Simulation summary

* ScIr₂Ga₄ (R3̄m, rhombohedral): r2SCAN+D3(BJ)+SOC cell volume per atom 16 A^3/atom
* Hf₂Ni₂Ga (P4/mbm, tetragonal): PBEsol cell volume per atom 15 A^3/atom
* Li₂ZnSiSe₂Te₂ (C2, monoclinic): r2SCAN cell volume per atom 25 A^3/atom
* Fe2Nb2O7 (C2/m): r2SCAN cell volume per atom 13 A^3/atom
* MgCd₂S₂Te (Cm, monoclinic): HSE06 cell volume per atom 28 A^3/atom
* Ti₂Pt₃Zn (C2/m, monoclinic): r2SCAN cell volume per atom 15 A^3/atom
* CdZn₃S₂Se₂ (Cm, monoclinic): r2SCAN+D4 cell volume per atom 22 A^3/atom
* CdBi2S4 (C2/m): MACE-MPA-0 (machine-learned potential) cell volume per atom 26 A^3/atom
* GaAl₄P₂As₃ (I4̄m2, tetragonal): PBEsol cell volume per atom 22 A^3/atom
* CuNiZn₂Ge (P2/m, monoclinic): r2SCAN cell volume per atom 14 A^3/atom
* Pb2CdSe2Te (Immm): PBEsol cell volume per atom 28 A^3/atom
* Zn₄TeSe₃ (I4mm, tetragonal): r2SCAN+rVV10 cell volume per atom 24 A^3/atom
* CuAgZnSiS2Te2 (C2): SevenNet-0 (machine-learned potential) cell volume per atom 24 A^3/atom
* Cu₂In₂TeS₃ (C2, monoclinic): PET-OMat-S (machine-learned potential) cell volume per atom 24 A^3/atom
* Nb₂Au (P4/nmm, tetragonal): PET-MAD-S 1.6 (machine-learned potential) cell volume per atom 18 A^3/atom
* Hf₃TaSiC (Aem2, orthorhombic): PBEsol cell volume per atom 16 A^3/atom
* Fe₃Co₃Ni (I4mm, tetragonal): EAM (force field) cell volume per atom 11 A^3/atom
* V₅MnRu₆ (Cmmm, orthorhombic): PET-OMat-S (machine-learned potential) (remark: not the ground state) cell volume per atom 14 A^3/atom
* CdZnS₂ (P4̄m2, tetragonal): r2SCAN cell volume per atom 22 A^3/atom
* Ti₃FeIr₂ (P4/mmm, tetragonal): r2SCAN cell volume per atom 14 A^3/atom
* In₄Ga (P1̄, triclinic): HSE06 cell volume per atom 25 A^3/atom
* Ca4InSb (P4/mmm): PET-MAD-S 1.6 (machine-learned potential) cell volume per atom 36 A^3/atom
* NbCu₂ (P6₃/mmc, hexagonal): PBEsol cell volume per atom 13 A^3/atom
* FeIr₂Ni₈ (C2/m, monoclinic): PET-OMat-S (machine-learned potential) cell volume per atom 12 A^3/atom
* Ta₂VFe (Pm3̄m, cubic): PBEsol cell volume per atom 14 A^3/atom
* RhGe₄ (P3₁21, trigonal): r2SCAN+rVV10 cell volume per atom 17 A^3/atom
* Rb₂ZrCl₆ (I4/m, tetragonal): r2SCAN cell volume per atom 30 A^3/atom; vs experiment: Rb2ZrCl6 (Fm-3m): volume 29.29 Å³/atom (diffraction)
* AlB₂AsPSb (Cm, monoclinic): PET-OMAD-S (machine-learned potential) cell volume per atom 17 A^3/atom
* BeHgS₂ (Pna2₁, orthorhombic): r2SCAN cell volume per atom 19 A^3/atom
* OsHBr₄Cl₂ (P1̄, triclinic): HSE06+D3 cell volume per atom 28 A^3/atom
* AuAl₈ (I4/mmm, tetragonal): SevenNet-l3i5 (machine-learned potential) cell volume per atom 17 A^3/atom
* Lu₃In₃Te₂Se₄ (P1, triclinic): HSE06 cell volume per atom 31 A^3/atom